## KNa3Li2AlAs3 [P-1]
r2SCAN results
modulus of rigidity (G): 16 GPa
Young's modulus: 39 GPa

## Sr2Ru2O7 [Cmc21]
r2SCAN results
remark: without LO-TO splitting
highest optical phonon frequency at Γ: 805 cm-1

## Cr4Ga [R-3m], (10-11) face
r2SCAN results
remark: may be polar
surface energy σ: 2.2 J m-2

## Heusler Fe2MnSi
r2SCAN results
cell volume per atom: 11 Å³/atom
experimental value: volume = 10.92 Å³/atom (diffraction)

## Bi4Se3S3 [Pmc21]
r2SCAN+rVV10 results
E_f: -0.4 eV atom⁻¹

## Rb3Ge2Br7 [P21/c], (111) face
r2SCAN+rVV10 results
surface energy σ: 0.2 J m-2

## Ni3B2O6 [Pnnm], temperature: 300
Boltzmann equation in PET-OMat, on a structure that the potential relaxed and DFT didn't results
κC/(κP + κC) at room temperature (phonon BTE, ML potential): 4.00 %
fractional four-phonon scattering rate Γ4/Γ_tot of heat-carrying phonons at room temperature from the Boltzmann transport equation (BTE) using an ML interatomic potential: 4.0 %
MFP below which phonons contribute 50% of κ_lat at room temperature (ML potential, BTE): 38.0 nm
κL along a at room temperature (MLIP, BTE): 10.08 W/(m K)
MLIP-based phonon thermal conductivity in the b direction at room temperature from Boltzmann transport theory: 9.14 W/(m K)
κL,c(300 K) from MLIP + phonon BTE: 9.09 W/(m K)

## rhombohedral BiFeO3 [R3c]
derived from displacements and Berry phases for the dielectric response (r2SCAN+U) results
average polar-mode frequency ⟨ω⟩: 139 cm-1

## B3 MgS
r2SCAN+rVV10 results
Debye average elastic wave velocity (vm): 3.48 km s⁻¹
longitudinal sound velocity along the fastest direction: 7.04 km s⁻¹
min. single-crystal sound speed (all directions): 2.29 km s⁻¹
longitudinal acoustic impedance of the polycrystalline aggregate: 13.6 MRayl
Cahill minimum thermal conductivity κ_min at room temperature: 0.79 W/(m K)

## pre-perovskite PbTiO3 [I4/m]
r2SCANh results
remark: without LO-TO splitting
highest optical phonon frequency at Γ: 857 cm-1
experimental value: PbTiO3 (tetragonal perovskite, P4mm): highest zone-centre phonon = 626.8 cm⁻¹ (ceramic, 300 K, unpolarised Raman)

## InS [I4/mcm], carriers: holes
HSE06 results
HSE06 hole effective mass along the lightest direction: 0.34 mₑ
largest eigenvalue of the HSE06 hole effective mass tensor: 3.49 mₑ
assured hole DOS mass mdh calculated with the HSE06 hybrid functional: 0.76 mₑ
HSE06 hole complexity factor: 2.0
assured hole Fermi surface complexity factor (HSE06): 2.0
minimum vertical separation between the two highest valence bands near the VBM (HSE06): 1.51 eV

## Li2Ag4PbBr8 [P-3m1]
r2SCAN+rVV10 results
magnetization M: 0.0 μB per atom